SnSSe (I2₁2₁2₁, #24) | HSE | calculated band gap: 2.7 eV [measured: SnSSe (alloy, P-3m1): band gap 1.59 eV (nanostructure, diffuse reflectance)]